LaNiBP(100) surface [P4/nmm, #129], 12.1 Å thick film
functional: r2SCAN
E$_{vac}$ − E$_{F}$: 3.26 eV

ZnSiTe$_{3}$ [R3m, #160], 2D sheet, 2 monolayers
functional: rev-vdW-DF2
remark: doubtful
E$_{vac}$ − E$_{F}$: 5.01 eV

RuPt(11$\bar{2}$0) surface [P$\bar{6}$m2, #187], 6.8 Å thick film
functional: r2SCAN
E$_{vac}$ − E$_{F}$: 5.02 eV

manganese phosphorus trisulfide, neutral phosphorus antisite on the manganese site (PMn) in a sheet, periodic cell with 30 atoms
functional: PBEsol
remark: not the ground state
E$_{vac}$ − E$_{F}$: 4.54 eV

W$_{5}$Mo(010) surface [Cmmm, #65], 4.5 Å thick film
functional: PBE
E$_{vac}$ − E$_{F}$: 4.57 eV

MoOS [P4/nmm], sheet, 1 layer
functional: LDA
E$_{vac}$ − E$_{F}$: 5.43 eV

TiTaSi$_{4}$(010) surface [P2$_{1}$/m, #11], 5.3 Å thick film
functional: LDA
E$_{vac}$ − E$_{F}$: 4.76 eV

MgZr(11$\bar{2}$0) surface [R$\bar{3}$m, #166], 7.6 Å thick film
functional: PBEsol
E$_{vac}$ − E$_{F}$: 3.48 eV

ZrVC$_{2}$(110) surface [P4/mmm, #123], 8.9 Å thick film
functional: PBE
E$_{vac}$ − E$_{F}$: 3.54 eV

L12 Zr$_{3}$Al(111) surface, 5.1 Å thick film
functional: PBE
E$_{vac}$ − E$_{F}$: 3.97 eV

hcp Rh [P63/mmc], (10-11) surface, 10.4 Å film
functional: LDA
E$_{vac}$ − E$_{F}$: 5.47 eV
experimental value: Rh (Fm-3m): work function 4.98 eV (thermionic emission)

rocksalt zirconium mononitride(110) surface, 11.4 Å thick film
functional: PBE
E$_{vac}$ − E$_{F}$: 2.83 eV
experimental value: ZrN (Fm-3m): work function 3.9 eV

1T-TiSSe [P3m1, #156], 2D sheet, 1L
functional: rVV10
E$_{vac}$ − E$_{F}$: 5.51 eV

LiAl$_{3}$, slab model of the (100) surface, ca. 10 Å thick, outermost aluminum exchanged for lead
functional: PBE
E$_{vac}$ − E$_{F}$: 3.72 eV

YSc$_{3}$In$_{2}$N$_{6}$(100) surface [C2/m, #12], 9.8 Å thick film
functional: PBEsol
E$_{vac}$ − E$_{F}$: 4.18 eV

rutile-type ruthenium(IV) oxide(001) surface, 6.2 Å thick film
functional: PBEsol
E$_{vac}$ − E$_{F}$: 4.47 eV
experimental value: RuO2 (P42/mnm): work function 5.1 eV

MgZn2-type YRe$_{2}$(10$\bar{1}$0) surface, 14.1 Å thick film
functional: AM05
E$_{vac}$ − E$_{F}$: 2.51 eV

InBiPCl [R3m, #160], 2D sheet, 1L
functional: PBE+D3
remark: doubtful
E$_{vac}$ − E$_{F}$: 5.28 eV

carbon [Fmmm, #69], 2D sheet, 5 monolayers
functional: LDA
E$_{vac}$ − E$_{F}$: 4.66 eV
experimental value: C (graphene, P63/mmc): work function 4.34 eV (monolayer, film)

WMoIn2As2 [C2/m], (100) surface, 9.3 Å film
functional: PBEsol
E$_{vac}$ − E$_{F}$: 4.13 eV

Hf2Au, (001) film, about 12 Å thick, with Zr for the outermost Hf
functional: r2SCAN
E$_{vac}$ − E$_{F}$: 4.06 eV

MnZnTe$_{2}$(001) surface [Pnnm, #58], 6.3 Å thick film
functional: PBE
E$_{vac}$ − E$_{F}$: 4.39 eV

YNi$_{2}$Si$_{2}$(100) surface [I4/mmm, #139], 7.8 Å thick film
functional: PBE
E$_{vac}$ − E$_{F}$: 4.25 eV

LaFe$_{2}$Si$_{2}$(100) surface [I4/mmm, #139], 8.1 Å thick film
functional: PBE
remark: doubtful
E$_{vac}$ − E$_{F}$: 4.11 eV

rocksalt hafnium mononitride(001) surface, 4.5 Å thick film
functional: r²SCAN+SOC
E$_{vac}$ − E$_{F}$: 2.74 eV
experimental value: HfN (Fm-3m): work function 3.7 eV

NiFe, (110) film, about 9 Å thick ({100} on the underlying cubic axes), with Cu for the outermost Fe
functional: PBE
E$_{vac}$ − E$_{F}$: 4.68 eV

nickel arsenide, slab model of the (11$\bar{2}$0) surface, ca. 7 Å thick, outermost nickel exchanged for cobalt
functional: PBEsol
E$_{vac}$ − E$_{F}$: 5.02 eV

TiNbO$_{4}$(100) surface [Cmmm, #65], 9.9 Å thick film
functional: vdW-DF
E$_{vac}$ − E$_{F}$: 4.87 eV

ordered NbAs$_{0.5}$P$_{0.5}$(100) surface [Imm2, #44], 8.5 Å thick film
functional: revPBE
E$_{vac}$ − E$_{F}$: 4.48 eV

TaMo(100) surface [Cmmm, #65], 9.7 Å thick film
functional: PBE
E$_{vac}$ − E$_{F}$: 3.87 eV

orthorhombic nickel germanide(100) surface, 8.1 Å thick film
functional: PBE
E$_{vac}$ − E$_{F}$: 4.60 eV

anti-CdI2-type dititanium oxide(11$\bar{2}$0) surface, 5.9 Å thick film
functional: PBE
E$_{vac}$ − E$_{F}$: 3.12 eV